First-principles data

Calculations on Ag2Ga2SeSTe2 (C2) (-0.5% biaxial strain in the (001) plane) with DFT (r2SCAN) yield an average volume per atom of 26 Å³/atom.
With PET-MAD-S 1.6+D3(BJ) (machine-learned potential), we obtain for MgLaCuP2 (P3m1) (-1.6% biaxial strain in the (11-20) plane) an average volume per atom of 20 Å³/atom.
Calculations on tetragonal CaF2 (P42/mnm) with r2SCAN+D4 yield an average volume per atom of 16 Å³/atom. Experimentally, CaF2 (Fm-3m) has a volume of 13.58 Å³/atom (diffraction).
Calculations on tetragonal Rb2AuI (P4/mmm) with WC yield an average volume per atom of 37 Å³/atom.